DFT results

r2SCAN gives Sn8AuAg [No. 21] (+1% biaxial strain in the (100) plane) (remark: without LO-TO splitting) a highest zone-center phonon frequency of 131 cm⁻¹. PET-MAD-S 1.6 (machine-learned potential) predicts that AgRuMo5Ti [No. 25] (remark: without LO-TO splitting) has a highest zone-center phonon frequency of 300 cm⁻¹. PBEsol gives SnGaFe [No. 216] (remark: not the ground state; doubtful; without LO-TO splitting) a highest zone-center phonon frequency of 211 cm⁻¹. r2SCAN gives ilmenite-type NbLiO3 (+1% biaxial strain in the (11-20) plane) (remark: without LO-TO splitting) a highest zone-center phonon frequency of 788 cm⁻¹. When unstrained NbLiO3 (R-3) is measured, the highest zone-centre phonon is 738 cm⁻¹ (powder, Raman scattering). HSE06+D3 gives 3R-GaSe (+1.5% shear strain between [11-20] and [1-100]) (remark: without LO-TO splitting) a highest zone-center phonon frequency of 312 cm⁻¹. Experiment gives unstrained GaSe (γ, R3m) a highest zone-centre phonon of 307.4 cm⁻¹ (single crystal, 298 K, A1 mode, Raman scattering). EAM (force field) gives AlCuMg [No. 74] (at 5 GPa) (remark: without LO-TO splitting) a highest zone-center phonon frequency of 393 cm⁻¹. HSE06 predicts that SnFeRuZr [No. 216] (remark: without LO-TO splitting) has a highest zone-center phonon frequency of 243 cm⁻¹. r2SCAN predicts that In3BN2P2 [P3m1] (remark: without LO-TO splitting) has a highest zone-center phonon frequency of 917 cm⁻¹.